Calculated properties

K2MnBr4 (space group I4/mmm, #139) was studied in TASK (remark: not the ground state), where its net magnetization equals 0.7 μB/atom. Within DFT-HSE06, sodium hexafluoroiridate(IV) (Na2IrF6) (space group P-31m, #162) is found to have a net magnetization of 0.1 μB/atom. Within DFT-PBEsol, IrAu5 (space group C2/m) is found to have a net magnetization of 0.1 μB/atom. Within DFT-PBEsol, NaTbTe2 (space group R-3m, #166) is found to have a net magnetization of 1.5 μB/atom. TlCrO2Cl2 (space group Pmm2, #25) (ferromagnetic (100) sheets with alternating magnetization) was studied in PBE0, where its net magnetization equals 0.0 μB/atom. Within DFT-HSE06, Ru6Co (space group R-3m, #166) (external pressure of 1.5 GPa) is found to have a net magnetization of 0.9 μB/atom. Within MVS, Mn2Co4AlGe (space group P4/mmm, #123) (+1.5% axial strain in the [001] direction) is found to have a net magnetization of 1.3 μB/atom. AcMnTeO6 (space group P-31m, #162) was studied in BEEF-vdW (remark: not the ground state), where its net magnetization equals 0.3 μB/atom. gadolinium orthogallate (GdGaO3) (space group Pm-3m, #221) (in the LaGaO3 lattice) was studied in DFT-HSE06, where its net magnetization equals 1.4 μB/atom. Within DFT-PBEsol, Co2FeSi (space group Fm-3m) (+3.6% shear strain between [001] and [110]) is found to have a net magnetization of 1.3 μB/atom. Experiment gives unstrained Co2FeSi (L2_1 Heusler, Fm-3m) a saturation moment per atom of 1.492 μB (5 K, SQUID magnetometry). Within DFT-PBEsol, CsKMoBr6 (space group F-43m, #216) is found to have a net magnetization of 0.2 μB/atom. MnFeGe (space group P63/mmc, #194) (external pressure of 6 GPa) was studied in DFT-PBEsol, where its net magnetization equals 0.9 μB/atom. iron digermanide (FeGe2) (space group P4/mmm, #123) (FM) was studied in AM05, where its net magnetization equals 0.0 μB/atom. Fe3GaAl2 (space group P4/mmm, #123) was studied in DFT-r2SCAN (remark: doubtful: it relaxed to a cell whose proportions differ from the given one's by over 8%), where its net magnetization equals 1.0 μB/atom. Fe2InSi (space group P4/mmm) (spins ferromagnetic) was studied in PBEsol+SOC, where its net magnetization equals 0.3 μB/atom. TaMn2Ga (space group P4/mmm, #123) was studied in r2SCAN+SOC, where its net magnetization equals 0.9 μB/atom. Ta3Co4Cu (space group Pmmm, #47) was studied in DFT-PBEsol, where its net magnetization equals 0.1 μB/atom. cubic cobalt(II) oxide (space group Fm-3m, #225) (biaxial ε_∥ = +1.6%, (110) plane) was studied in DFT-HSE06 (remark: not the ground state), where its net magnetization equals 1.5 μB/atom. MnAl2 (space group P4/mmm) was studied in DFT (LDA), where its net magnetization equals 0.4 μB/atom. MoMnAs (space group P4/nmm, #129) (+1.5% axial strain in the [100] direction) was studied in DFT-PBEsol, where its net magnetization equals 0.0 μB/atom. Within revM06, H4CrO2I2 (space group Pmna) (at 2.5 GPa) is found to have a net magnetization of 0.4 μB/atom. CuZn2P2O8 (space group P-1, #2) (biaxial ε_∥ = -3.6%, (100) plane) was studied in PBEsol+U, where its net magnetization equals 0.1 μB/atom. TiCo5 (space group F-43m, #216) was studied in vdW-DF-cx+SOC (remark: doubtful), where its net magnetization equals 1.1 μB/atom. Within DFT-r2SCAN, Mn5Au (space group P-62m, #189) (remark: doubtful) is found to have a net magnetization of 0.6 μB/atom. Within DFT-PBEsol, CeCoSb2 (space group P4/nmm, #129) (up-up-down-down antiferromagnetic order) is found to have a net magnetization of 0.0 μB/atom. Within DFT (LDA), ε-Fe3Ge (+1.2% axial strain in the [0001] direction) is found to have a net magnetization of 1.5 μB/atom. Measurements on unstrained Fe3Ge (Ni3Sn type, P63/mmc) find a saturation moment per atom of 1.43 μB. FePt3Pd12 (space group P4/mmm, #123) (external pressure of 2.5 GPa) was studied in DFT-r2SCAN, where its net magnetization equals 0.5 μB/atom. Cr2ZrTiN4 (space group C2/m, #12) (magnetic configuration: parallel) was studied in DFT-r2SCAN, where its net magnetization equals 0.5 μB/atom. CsRbOsCl4Br2 (space group I-4m2, #119) was studied in DFT (LDA), where its net magnetization equals 0.2 μB/atom. Within DFT (LDA), Fe2PdAl2B2 (space group Cmmm, #65) (biaxial ε_∥ = -2.4%, (001) plane) is found to have a net magnetization of 0.3 μB/atom. Within BEEF-vdW, RuTiTaO6 (space group P42nm, #102) (biaxial ε_∥ = -1%, (001) plane) is found to have a net magnetization of 0.1 μB/atom. Within v2-sregTM, vanadium monoselenide (VSe) (space group P63/mmc, #194) (biaxial ε_∥ = -2.4%, (10-10) plane) (remark: not the ground state) is found to have a net magnetization of 1.3 μB/atom.